Simulation summary

trigonal MnN$_2$Se$_2$ (P-3m1, No. 164)
functional: r2SCAN+rVV10+SOC
calculated energy gap: 0.00 eV

hexagonal Hf$_4$C$_2$AsS (P-6m2, No. 187), +1% strain applied along the [0001] axis
functional: SCAN+rVV10
DOS within ~0.2 eV of E$_F$: 0.312 states/eV per atom

TmMn2Ge2 (I4/mmm), -3% biaxial strain in the (110) plane
functional: PBEsol
spin polarization near the Fermi level: -78.65 %
max. atomic spin moment m$_s$: 1.889 μB
strain energy: 24.11 meV per atom
mean in-plane normal stress in the tension-positive convention: -8.655 GPa
experiment: unstrained TmMn2Ge2 (I4/mmm): ordered moment = 6.63 μB (polycrystal, for Tm, 2 K, neutron powder diffraction)

trigonal Au$_3$Ga$_2$ intermetallic (P-3m1, No. 164)
functional: HSE06
remark: doubtful: it includes the strain energy of another functional's geometry
ΔE$_f$: -0.15 eV atom⁻¹

tetragonal Re$_2$Co$_2$Pd$_2$GaAl (P-4m2, No. 115)
functional: HSE06
DOS within ~0.2 eV of E$_F$: 0.405 states/eV per atom
spin polarization near the Fermi level: 12.68 %
max. atomic spin moment m$_s$: 1.909 μB

Sc4RuNi2Zn (R-3m)
functional: PBEsol
remark: without LO-TO splitting
highest-frequency Γ mode without LO–TO splitting: 265 1/cm

rhombohedral hafnium titanium chromium nitride HfTi$_2$Cr$_2$N$_5$ (R3m, No. 160)
functional: PBEsol
DOS within ~0.2 eV of E$_F$: 0.362 states/eV per atom
spin polarization near the Fermi level: -14.58 %
max. atomic spin moment m$_s$: 1.984 μB

tetragonal In$_3$GaAs$_3$P (P4/mmm, No. 123), under biaxial strain of +1.2% in the (001) plane
functional: PBEsol
DOS within ~0.2 eV of E$_F$: 0.555 states/eV per atom
strain energy: 3.130 meV per atom
mean in-plane normal stress in the tension-positive convention: 2.017 GPa

tetragonal TiRhAgAl intermetallic (I-4m2, No. 119)
functional: PBEsol
lowest zone-centre optic mode frequency (negative when imaginary): 119.4 1/cm

monoclinic tantalum germanide Ta$_2$Ge$_3$ (C2/m, No. 12)
functional: BEEF-vdW
DOS within ~0.2 eV of E$_F$: 0.294 states/eV per atom

AgTmTe2 (#166)
functional: PBEsol
Fermi velocity averaged over the Fermi surface: 0.931 10⁵ m/s
spin polarization near the Fermi level: -79.00 %
max. atomic spin moment m$_s$: 1.425 μB

K2Al3 (I4/mmm)
functional: r²SCAN
V/N: 30.1 Å³/atom

orthorhombic ZnSnBi$_2$ intermetallic (Pmmn, No. 59)
functional: r²SCAN
maximum distance from Zn to its first-shell neighbors: 3.413 angstrom

monoclinic hafnium titanium telluride Hf$_2$TiTe$_6$ (C2/m, No. 12), under biaxial strain of +2% in the (100) plane
functional: HSE06+D3(BJ)
DOS within ~0.2 eV of E$_F$: 0.131 states/eV per atom

trigonal In$_5$AlP$_4$Bi$_2$ (P3m1, No. 156)
functional: SevenNet-l3i5 (machine-learned potential)
ΔE$_f$: -0.11 eV atom⁻¹

tetragonal Ru$_2$RhNiAl$_4$ intermetallic (P4mm, No. 99)
functional: r²SCAN
ΔE$_f$: -0.84 eV atom⁻¹